According to HSE06+BSE, beta-Si$_3$N$_4$ in P6$_3$/m, hexagonal (+3.38% shear, axes [0001] and [11-20]) has a BSE refractive index at 589 nm of 2.146. Measurements on unstrained Si3N4 (β, P63/m) find a refractive index of 2.05 (at 589 nm, least principal value).

According to DFT (PBEsol), RbHSe in P21/m has an atomic volume of 28.1 Å³ per atom.

At the SevenNet-0 (machine-learned potential) level, NaCsSeO4 in I-4 shows a formation energy per atom of -1.39 eV atom⁻¹.

According to WC, tetragonal Al1 Ta1 Zn1 in P4/nmm, tetragonal has a computed VBM–CBM gap of 0.00 eV.

At the spline MEAM (force field) level, hexagonal Ti in P6/mmm, hexagonal (+1.2% [1-100] uniaxial strain) shows an atomic volume of 17.3 Å³ per atom. Measurements on unstrained Ti (P63/mmc) find a volume of 17.64 Å³/atom (diffraction).

At the r2SCAN meta-GGA level, monoclinic As3 Ga1 In6 Sb4 in Cm, monoclinic (under 1 GPa pressure) shows an atomic volume of 30.7 Å³ per atom.

At the optB88-vdW+U level, corundum V2O3 in R-3c (-3% biaxial strain in the (10-10) plane) shows a DOS within ~0.2 eV of E$_F$ of 0.213 states/eV per atom, a spin polarization near E$_F$ of 100 % and a maximum site-projected spin moment of 1.925 μ_B. In the lab, unstrained V2O3 (R-3c) shows an ordered moment of 1.2 μB (for V).

At the r2SCAN meta-GGA level, tetragonal In1 Rh2 Si1 in P4/mmm, tetragonal shows a phonon-limited basal-plane resistivity at 300 K of 14.67 μΩ-cm, a phonon-induced electrical resistivity in the c direction at 300 K of 9.454 μΩ-cm, an electron-phonon coupling constant λ of 0.300 and an electron mean free path at 300 K of 14.39 nm.